{"compound": "triclinic AlIn3P2AsSb", "space_group": "P1, #1", "system": "[010] axis strained by +2%, remaining dimensions unchanged", "method": "PBEsol", "lowest ω_opt(Γ) (< 0 if imaginary) [1/cm]": 56.24}
{"compound": "monoclinic CsAlS2", "space_group": "C2/c, #15", "system": "uniaxial [010] strain of +1.6%", "method": "rev-vdW-DF2", "mean atomic volume [Å^3/atom]": 31}
{"compound": "monoclinic InGaPSb", "space_group": "P2_1/m, #11", "method": "PET-MAD-S 1.6 (machine-learned potential)", "lowest ω_opt(Γ) (< 0 if imaginary) [1/cm]": 25.24}
{"compound": "rhombohedral Hg5STe4", "space_group": "R3m, #160", "method": "r2SCAN", "ΔH_f [eV atom⁻¹]": -0.2}
{"compound": "orthorhombic Mg4Sc4ZnNi", "space_group": "Cmmm, #65", "method": "BEEF-vdW", "ΔH_f [eV atom⁻¹]": -0.2}
{"compound": "trigonal MgLu2C2", "space_group": "P-3m1, #164", "method": "r2SCAN", "density ρ [g/cc]": 8.749, "average distance from each atom to its closest neighbor [angstrom]": 2.445, "lattice parameter along the a axis [angstrom]": 4.116, "cell length c [angstrom]": 5.153, "Lu-site bond length averaged over the 4 nearest neighbours [angstrom]": 2.426}
{"compound": "monoclinic Ba2BiNbO6", "space_group": "C2/m, #12", "method": "TASK", "computed band gap [eV]": 2.8, "measured": "Ba2BiNbO6 (double perovskite, R-3): band gap 2.8 eV (film, 300 K, UV-vis-NIR absorption)"}
{"compound": "tetragonal Cs2MgBr4", "space_group": "I4/mmm, #139", "method": "PET-OMAD-S (machine-learned potential)", "ΔH_f [eV atom⁻¹]": -1.8}
{"compound": "Hf4Cr", "space_group": "I4/m", "method": "LDA", "remark": "doubtful: it includes the strain energy of another functional's geometry", "ΔH_f [eV atom⁻¹]": 0.1}
{"compound": "trigonal In3GaB2P6", "space_group": "P3m1, #156", "method": "r2SCAN+D3(BJ)", "remark": "doubtful: it includes the strain energy of another functional's geometry", "ΔH_f [eV atom⁻¹]": -0.1}
{"compound": "Ba3Sc2ZrO9", "space_group": "P-3m1", "system": "+4.5% biaxial strain in the (11-20) plane, other dimensions held", "method": "r2SCAN", "remark": "doubtful: two programs disagree under PBEsol", "E_strained − E_unstrained [meV atom⁻¹]": 52.72}
{"compound": "tetragonal Ga4BAs5", "space_group": "I-4m2, #119", "method": "GFN1-xTB (tight binding)", "mean atomic volume [Å^3/atom]": 22}
{"compound": "cubic Rb4ClBr3", "space_group": "Pm-3m, #221", "system": "uniaxial [110] strain of +1.2%", "method": "LDA", "computed band gap [eV]": 3.9}
{"compound": "LaLuTa2O8", "space_group": "C2", "method": "HSE06+BSE", "remark": "doubtful", "exciton binding energy (lowest direct state) [eV]": 0.902, "excitation energy of the lowest-lying bright excitonic state [eV]": 5.359, "refractive index n at 589 nm with electron-hole interaction": 2.177}
{"compound": "tetragonal CaWS4", "space_group": "I4_1/a, #88", "method": "PBEsol", "second-order elastic constant C33 [GPa]": 48.78, "second-order elastic constant C44 [GPa]": 11.94, "frequency of the highest optical mode at Γ in the computed cell [1/cm]": 468.9, "Hill-averaged Poisson ratio": 0.358, "polycrystalline longitudinal sound velocity [km/s]": 3.779, "transverse sound velocity v_t of the polycrystalline aggregate [km/s]": 1.779}
{"compound": "Fr2Na3BrCl4", "space_group": "Cm", "method": "r2SCAN", "static dielectric constant ε_0": 6}
{"compound": "rhombohedral Y2SH4", "space_group": "R-3m, #166", "method": "DSH", "computed band gap [eV]": 2.3}
{"compound": "trigonal CdZn3S3Te", "space_group": "P3m1, #156", "system": "uniaxial [1-100] strain of +0.75%", "method": "r2SCAN", "lowest ω_opt(Γ) (< 0 if imaginary) [1/cm]": 39.49}
{"compound": "tetragonal Ti2Ru3Al", "space_group": "P4/mmm, #123", "system": "biaxial ε_∥ = +1.2%, (001) plane", "method": "r2SCAN+SOC", "mean atomic volume [Å^3/atom]": 14}
{"compound": "rhombohedral Ga2O3", "space_group": "R3m, #160", "method": "PBEsol", "bulk modulus B [GPa]": 201, "measured": "Ga2O3 (C2/m): bulk modulus 182.6 GPa (single crystal, resonant ultrasound spectroscopy)"}
{"compound": "tetragonal Ti3MoC2N2", "space_group": "P4mm, #99", "method": "GFN1-xTB (tight binding)", "mean atomic volume [Å^3/atom]": 10}
{"compound": "GaAlN2", "space_group": "Pmmn", "system": "+1.5% shear strain between [010] and [001]", "method": "PBEsol", "computed band gap [eV]": 2.1}
{"compound": "L12 AuNi3", "method": "r2SCAN+SOC", "computed band gap [eV]": 0.0}
{"compound": "tetragonal MgRh2B2", "space_group": "I4/mmm, #139", "method": "r2SCAN", "computed band gap [eV]": 0.0}
{"compound": "tetragonal Pt5Mg", "space_group": "P4/mmm, #123", "method": "EAM (force field)", "bulk modulus B [GPa]": 166}
{"compound": "hexagonal ZrO", "space_group": "P-62m", "method": "PBEsol", "ΔH_f [eV atom⁻¹]": -2.8}
{"compound": "monoclinic Ba2Ca2SiGeS8", "space_group": "Pm, #6", "method": "r2SCAN", "average high-frequency dielectric constant": 4.578, "long-wavelength index of refraction (isotropic average)": 2.140}
{"compound": "ScBi3Se4Te2", "space_group": "Cm", "method": "r2SCAN+D3(BJ)", "mean atomic volume [Å^3/atom]": 30}
{"compound": "gamma-MoC", "space_group": "P-6m2", "system": "+1% biaxial strain in the (10-10) plane", "method": "WC", "average DOS within approximately ±0.2 eV of the Fermi level [states/eV per atom]": 0.217, "average v_F [10⁵ m/s]": 5.494}
{"compound": "tetragonal BaPdTe2", "space_group": "I-4m2, #119", "method": "PBEsol", "computed band gap [eV]": 0.0}
{"compound": "CsTlK2I4", "space_group": "P2/m", "method": "HISS", "lowest ω_opt(Γ) (< 0 if imaginary) [1/cm]": 23.00}
{"compound": "monoclinic CuCoS2", "space_group": "P2_1/m, #11", "method": "r2SCAN", "mean atomic volume [Å^3/atom]": 16}